[DFT (PBE)] monoclinic InGaPAs (space group Cm), (0 1 0)-oriented surface, t_film = 4.1 Å: γ_surf = 0.43 J/m²
[DFT (PBE)] rhombohedral MoPBr (space group R3m), two-dimensional structure, 2 ML (remark: doubtful): workfunction = 3.41 eV
[MACE-MPA-0 (machine-learned potential)] tetragonal Ba2SrCaTi4O12 (space group I4/mmm): formation energy from the elements = -3.24 eV/atom
[r2SCAN meta-GGA] CdSnAs2 (space group R-3m): density of electronic states g(E) within roughly 0.4 eV on either side of the Fermi level = 0.472 states/eV per atom
[HSE06@PBE] chalcopyrite silver gallium sulfide (space group I-42d): calculated min. direct gap = 2.210 eV; vs measured: band gap = 2.76 eV (chalcopyrite)
[DFT (PBEsol)] cubic Cu2O (cuprous oxide) (space group Pn-3m), (1 1 1)-oriented surface, t_film = 7.2 Å: E_vac − E_VBM = 4.84 eV; vs measured: ionisation energy = 5.62 eV (cuprite, simple cubic, (111) face, 300 K, photoemission with 6 eV laser light)
[r2SCAN+D4] rhombohedral SbBr3 (antimony tribromide) (space group R-3), two-dimensional structure, 2 ML: E_vac − E_VBM = 6.99 eV
[DFT (PBEsol)] rhombohedral Li2NbBiO6 (space group R-3): bulk modulus B0 = 128 GPa
[r2SCAN meta-GGA] α-germanium nitride, O_i^{×}, 28-atom simulation cell, N-rich chemical potentials: ΔEf = 1.16 eV
[PET-OMat-S (machine-learned potential)] 4H-Ag (space group P63/mmc): highest phonon frequency at q = 0 for the cell used in the calculation = 157.8 1/cm
[DFT (PBEsol)] TiSi (titanium monosilicide), (100) surface slab, approx. thickness 13 Å, C instead of the outermost Si: density of electronic states g(E) within roughly 0.2 eV on either side of the Fermi level = 0.446 states/eV per atom
[DFT (PBEsol)] cubic FeCo3 (space group Pm-3m), (1 1 1)-oriented surface, t_film = 6.0 Å: density of electronic states g(E) within roughly 0.2 eV on either side of the Fermi level = 0.939 states/eV per atom, spin polarisation of the electronic states near the Fermi level = -66.35 %, maximum spin magnetic moment on a single atom = 2.636 μ_B
[DFT-LDA] cubic VPtSi (space group F-43m), (1 1 0)-oriented surface, t_film = 4.1 Å (remark: doubtful): density of electronic states g(E) within roughly 0.2 eV on either side of the Fermi level = 0.548 states/eV per atom, spin polarisation of the electronic states near the Fermi level = 27.80 %
[HSE06 hybrid DFT] tetragonal Sc2Ga2YN5 (space group I-4m2): calculated Eg = 3.03 eV
[PET-OMat-S (machine-learned potential)] Ga4Al2As5N (space group Pm), neutral As vacancy (site 2 of 5), 24-atom cell, from the pure elements: ΔEf = 2.63 eV
[r2SCAN meta-GGA] SD-Li2PNO2, N_i^{×}, calculated in a cell of 48 atoms: total spin magnetic moment of the cell = 1 μ_B, maximum spin magnetic moment on a single atom = 0.210 μ_B
[DFT (PBEsol)] hexagonal AgCuGa2O4 (space group P-6m2), (11-20)-oriented surface, t_film = 6.0 Å: average distance from each atom to its closest neighbor = 1.885 angstrom, slab thickness between the outermost nuclei = 4.669 angstrom, separation of the closest pair of atoms = 1.830 angstrom
[DFT (PBEsol)] tetragonal CeAgCuGe2 (space group I-4m2), (1 0 0)-oriented surface, t_film = 4.2 Å: density of electronic states g(E) within roughly 0.2 eV on either side of the Fermi level = 1.670 states/eV per atom, spin polarisation of the electronic states near the Fermi level = 78.11 %, maximum spin magnetic moment on a single atom = 0.741 μ_B
[PET-OMAD-S (machine-learned potential)] tetragonal HfZrN2 (space group P4/mmm): bulk modulus B0 = 255 GPa
[SevenNet-l3i5 (machine-learned potential)] trigonal Ga5Al3As8 (space group P3m1), Ga_Al^{×} (site 3 of 3), vs. pure elements, 48 atoms/cell: ΔEf = 0.32 eV
[DFT (PBEsol)] trigonal MoSiC2 (space group P3m1), V_Mo^{×} (site 2 of 2), vs. pure elements, 32 atoms/cell: ΔEf = 3.72 eV
[RPBE] orthorhombic TaW (space group Cmmm), (0 1 0)-oriented surface, t_film = 18.5 Å: calculated Eg = 0.00 eV
[DFT (PBE)] matlockite-type BaFCl, (1 0 0)-oriented surface, t_film = 6.6 Å: γ_surf = 0.42 J/m²
[DFT (PBE)] SnSiO4 (space group P-421m), (100) surface, 6.8 Å film: average distance from each atom to its closest neighbor = 1.750 angstrom, slab thickness between the outermost nuclei = 6.538 angstrom, separation of the closest pair of atoms = 1.648 angstrom
[PBE+D3(BJ)] trigonal SnPt2S6 (space group P-3m1), S_Sn^{×}, calculated in a cell of 36 atoms: mean outward NN displacement Δr around the defect = -0.094 angstrom, maximum host-atom displacement Δr_max = 0.095 angstrom
[DFT (PBEsol)] tetragonal Si2SnGe (space group P4/mmm): bulk modulus B0 = 81 GPa
[r2SCAN meta-GGA] hcp indium, substitutional vanadium impurity, substituted fraction x = 1/36: density of electronic states g(E) within roughly 0.4 eV on either side of the Fermi level = 0.506 states/eV per atom, spin polarisation of the electronic states near the Fermi level = 7.46 %, total spin magnetic moment of the cell = 3.623 μ_B, maximum spin magnetic moment on a single atom = 3.179 μ_B
[PBE+D3] monoclinic Rb2GeS3 (space group C2/m), Br_S (site 1 of 3), dopant: Br, 5.56%: total spin magnetic moment of the cell = 1 μ_B, maximum spin magnetic moment on a single atom = 0.312 μ_B
[DFT (PBEsol)] W3Ge2Si4 (space group C2/m): unit cell dimension a = 12.14 angstrom, cell length b = 4.582 angstrom, unit cell dimension c = 4.579 angstrom, density = 10.75 g/cm^3, average distance from each atom to its closest neighbor = 2.602 angstrom, β angle of the conventional unit cell = 100.8 degrees
[PBE+D3(BJ)] trigonal MoReS3Se (space group P3m1) (remark: doubtful: the cell's symmetry or starting geometry may have kept it from a lower structure): unit cell dimension a = 3.138 angstrom, unit cell dimension c = 12.35 angstrom
[DFT (PBE)] double perovskite LiLa2RuO6, (0 1 0)-oriented surface, t_film = 11.6 Å (remark: not the ground state): γ_surf = 1.02 J/m²
[B3LYP+D4] monoclinic InGaAl2N4 (space group Cm), V_Al^{×} (site 4 of 4), calculated in a cell of 32 atoms (remark: doubtful: the moment doesn't fit the electron count, so bands are partly filled on this k-mesh): calculated largest Eg near the Fermi energy = 1.151 eV, calculated occupied-unoccupied gap = 0.000 eV, total spin magnetic moment of the cell = 2 μ_B, maximum spin magnetic moment on a single atom = 0.552 μ_B